KBiThS4 (Cmc21); r2SCAN+rVV10; formation energy per atom -1.46 eV/atom
cesium nickel chloride (Cs3NiCl5) (I4/mcm, No. 140); r2SCAN+U+rVV10; formation energy per atom -1.82 eV/atom
manganese palladium silicide (MnPdSi) (P-62m, No. 189); DFT-r2SCAN; formation energy per atom -0.53 eV/atom
BaSb2O4 (C2/c); DFT-r2SCAN; formation energy per atom -1.92 eV/atom
PrMo2Si2C (P4/mmm, No. 123); DFT-PBE; formation energy per atom -0.44 eV/atom
Zn2NCl (Pna21); DFT-r2SCAN; formation energy per atom -0.65 eV/atom
intermetallic TbRhIn5 (P4/mmm, No. 123); DFT-r2SCAN; formation energy per atom -0.55 eV/atom
Th3Si4I2 (P-3m1, No. 164); r2SCAN+rVV10; formation energy per atom -0.90 eV/atom
calcium copper phosphide (CaCuP) (F-43m, No. 216); DFT-r2SCAN; formation energy per atom -0.65 eV/atom
intermetallic YAu2 (Imma, No. 74), spin-restricted; DFT-PBE; formation energy per atom -0.79 eV/atom; vs lab value: YAu2 (I4/mmm): formation enthalpy -253.8 kJ/mol (high-temperature direct synthesis calorimetry)
scandium zirconium silicide (ScZr2Si2) (P4/mbm, No. 127); DFT-r2SCAN; formation energy per atom -0.87 eV/atom
CNCl (Pmmn, No. 59); PBE+D3; formation energy per atom 0.31 eV/atom
LiScVO4 (Imma); r2SCAN+U; formation energy per atom -2.95 eV/atom
Ba6Hf4O13(OH)2 (P1, No. 1); DFT-HSE06; formation energy per atom -3.07 eV/atom
Hf2Sn2Se5S (Pmn21, No. 31); HSE06+D3; formation energy per atom -1.15 eV/atom
RbClO4 (I41/amd, No. 141); DFT-r2SCAN; formation energy per atom -0.73 eV/atom; vs lab value: RbClO4 (Pnma): formation enthalpy -437.2 kJ/mol (298.15 K, evaluated thermochemical table)
lanthanum sulfide (LaS2) (Pnma, No. 62); DFT-r2SCAN; formation energy per atom -2.15 eV/atom; vs lab value: LaS2 (phase not stated): formation enthalpy -656 kJ/mol (298 K)
rubidium cobalt oxide (Rb2Co2O5) (Cccm, No. 66); r2SCAN+U; formation energy per atom -1.19 eV/atom
Mg(ClO4)2 (P21/c); DFT-r2SCAN; formation energy per atom -0.53 eV/atom; vs lab value: formation enthalpy -135.97 kcal/mol (298 K)
rubidium nickel iron oxide (Rb2NiFeO4) (C2, No. 5); r2SCAN+U; formation energy per atom -1.48 eV/atom
thallium copper selenide (TlCu2Se2) (I4/mmm, No. 139); DFT-r2SCAN; formation energy per atom -0.32 eV/atom; vs lab value: formation enthalpy -118.6 kJ/mol (298 K, EMF of cells with a Cu+ solid electrolyte)
V2CP MAX phase, spin-restricted; DFT-r2SCAN; formation energy per atom -0.78 eV/atom
Mo2NiRuP2 (P-62m); DFT-r2SCAN; formation energy per atom -0.56 eV/atom
Ac7B2N9 (P3, No. 143); DFT-r2SCAN; formation energy per atom -1.36 eV/atom